| compound | space group | system | experiment | method | remark | result |
|---|---|---|---|---|---|---|
| Al2AsPO8 | I-4 | - | - | DFT-PBEsol | - | cell parameter a 7.184 Å; unit-cell parameter c 14.99 Å; mass density 2.472 g/cm3; ⟨dNN⟩ 1.636 Å; minimum first-shell coordination distance d_min of P 1.534 Å; longest center-to-vertex distance in the P coordination polyhedron 1.535 Å |
| monoclinic HgMgTe3Zn | Cm, monoclinic | - | - | DFT-PBEsol | - | hole effective mass (harmonic mean over directions) 0.172 m_0 |
| rhombohedral scandium aluminate | R3c, rhombohedral | - | ScAlO3 (perovskite, Pnma): longitudinal speed of sound 10.08 km/s (isotropic aggregate), transverse speed of sound 5.72 km/s (isotropic aggregate value) | MACE-MPA-0 (machine-learned potential) | - | elastic tensor component C44 101.5 GPa; Poisson's ratio (Hill) 0.260; aggregate compressional wave velocity VP 8.927 km/s; transverse elastic wave velocity in the polycrystal 5.085 km/s; θD from the mean sound velocity 780.6 K |
| trigonal ordered GaSe0.75S0.25 | P3m1, trigonal | - | - | r2SCAN+D3(BJ) | - | hole effective mass (harmonic mean over directions) 0.368 m_0 |
| rhombohedral AlGaO3 | R-3, rhombohedral | (0001) biaxial strain, ε = +0.8% | AlGaO3 (alloy, R-3c): band gap 6.45 eV (film, XPS energy-loss onset) | HSE06@PBE | - | calculated smallest direct gap 5.384 eV |
| orthorhombic palladium monosilicide | - | - | - | DFT-r2SCAN | - | density of states within about 0.4 eV of the Fermi energy 0.260 states/eV per atom |
| SnGeSi4N8 | Pm | -2.4% uniaxial strain along [100] | - | GFN1-xTB (tight binding) | - | hole effective mass (harmonic mean over directions) 2.553 m_0; strain energy 3.932 meV/atom; axial stress under uniaxial loading (tensile positive) -4.339 GPa |
| orthorhombic S4SnW | Imma, orthorhombic | (001) biaxial strain, ε = -1% | - | DFT-r2SCAN | - | density of states within about 0.4 eV of the Fermi energy 0.366 states/eV per atom |
| TiS2 | - | sheet | - | DFT-PBE | - | VBM depth below vacuum 5.79 eV |
| orthorhombic ordered Zn0.5Cd0.5B2H8 | Cmm2, orthorhombic | - | - | PET-OMat-S (machine-learned potential) | - | lowest q = 0 optical phonon frequency ν_opt (minus sign if imaginary) -91.46 cm-1 |
| tetragonal lanthanum niobate | P-4m2, tetragonal | fixed YNbO4 cell | - | DFT-PBEsol | - | hole effective mass (harmonic mean over directions) 1.173 m_0 |
| indium nitride | - | (11-20) biaxial strain, ε = +0.5% | unstrained InN (P63mc): volume 15.39 Å³/atom (diffraction) | PW91 | - | mean atomic volume 16.5 Å^3/atom |
| orthorhombic CuH2NaS2 | Pccm, orthorhombic | (010) biaxial strain, ε = +0.5% | - | DFT-r2SCAN | - | mean atomic volume 16.4 Å^3/atom |
| monoclinic B5GaP6 | Cm, monoclinic | - | - | DFT-PBE | - | ΔEf -0.28 eV per atom |
| tetragonal Li2SrTa2Te7 | I4/mmm, tetragonal | - | - | DFT-PBE | - | density of states within about 0.4 eV of the Fermi energy 0.488 states/eV per atom |
| SrPbRu2O6 | I-42m | +2% biaxial strain in the (110) plane | - | DFT-PBEsol | - | cell parameter a 5.506 Å; unit-cell parameter c 8.099 Å; mass density 8.024 g/cm3; ⟨dNN⟩ 2.094 Å; minimum first-shell coordination distance d_min of O 1.953 Å; longest center-to-vertex distance in the O coordination polyhedron 2.028 Å |
| tetragonal perovskite PTO | - | +1.5% equibiaxial strain in (100), other strain components zero | unstrained PbTiO3 (tetragonal, P4mm): highest zone-centre phonon 794 cm⁻¹ (single crystal, A1(LO3) mode, Raman) | DFT-PBEsol | without LO-TO splitting | highest Γ-point phonon frequency 681 cm-1 |
| tetragonal AlCoLa2O6 | P4/mmm, tetragonal | - | - | rev-vdW-DF2 | - | calculated bandgap 0.00 eV |
| monoclinic InO7Si2Y | C2, monoclinic | -1% uniaxial strain parallel to [001] | - | DFT-PBE | - | calculated smallest direct gap 3.485 eV |
| orthorhombic bromine trifluoride | Cmc21, orthorhombic | +3% uniaxial strain parallel to [001] | - | r2SCAN+D3(BJ) | - | calculated bandgap 2.71 eV |
| orthorhombic Ag3InO2 | Cmme, orthorhombic | - | - | DFT-PBE | - | ΔEf -0.20 eV per atom |
| rock-salt tantalum carbide | Fm-3m, cubic | (001) biaxial strain, ε = -3% | - | DFT (LDA) | - | lowest q = 0 optical phonon frequency ν_opt (minus sign if imaginary) 522.5 cm-1 |
| orthorhombic silicon carbide | Imm2, orthorhombic | - | SiC (R3m): volume 10.35 Å³/atom (diffraction) | non-SCC DFTB (tight binding) | doubtful: it relaxed to a cell whose proportions differ from the given one's by over 8% | mean atomic volume 11.5 Å^3/atom |
| orthorhombic Co2MoSi2Ti | Pmc21, orthorhombic | - | - | DFT (LDA) | doubtful: it includes the strain energy of another functional's geometry | ΔEf -0.78 eV per atom |
| wurtzite aluminum antimonide | - | (0001) biaxial strain, ε = +0.8% | unstrained AlSb (F-43m): band gap 1.68 eV (27 K) | HSE06@PBE | - | calculated bandgap 1.47 eV |
| tetragonal Cl4F2Na3Sc | I4/mmm, tetragonal | - | - | HSE03 | - | calculated bandgap 5.45 eV |
| alpha-silicon nitride | P31c, trigonal | applied [1-100]–[0001] shear of +1.5% | Si3N4 (amorphous): electron mass 0.5 m_e (film, approximate value) | DFT-PBE | - | electron band mass 0.70 m_0 |
| orthorhombic CrF7K2Zn | Imma, orthorhombic | - | - | PBE+U | - | total magnetic moment per atom 0.27 μB per atom |
| anti-CdCl2-type caesium oxide | - | - | smallest direct gap 2.2 eV (powder, 4.2 K, optical absorption) | r2SCAN+D3(BJ) | - | calculated smallest direct gap 2.125 eV |
| SSeW | - | isolated sheet | - | DFT-PBEsol | - | ⟨dNN⟩ 2.455 Å; thickness d from the bottommost to the topmost atom 3.339 Å; cell parameter a 3.174 Å; average of the 6 shortest interatomic distances from the W site 2.480 Å |
| ordered W0.5Mo0.5STe | - | isolated sheet, biaxially strained in plane by +3% | - | DFT-PBEsol | - | electron affinity (EA) 4.13 eV |
| orthorhombic Br3NSc2 | Ibam, orthorhombic | P = 3 GPa | - | DFT-PBEsol | - | mean atomic volume 19.7 Å^3/atom |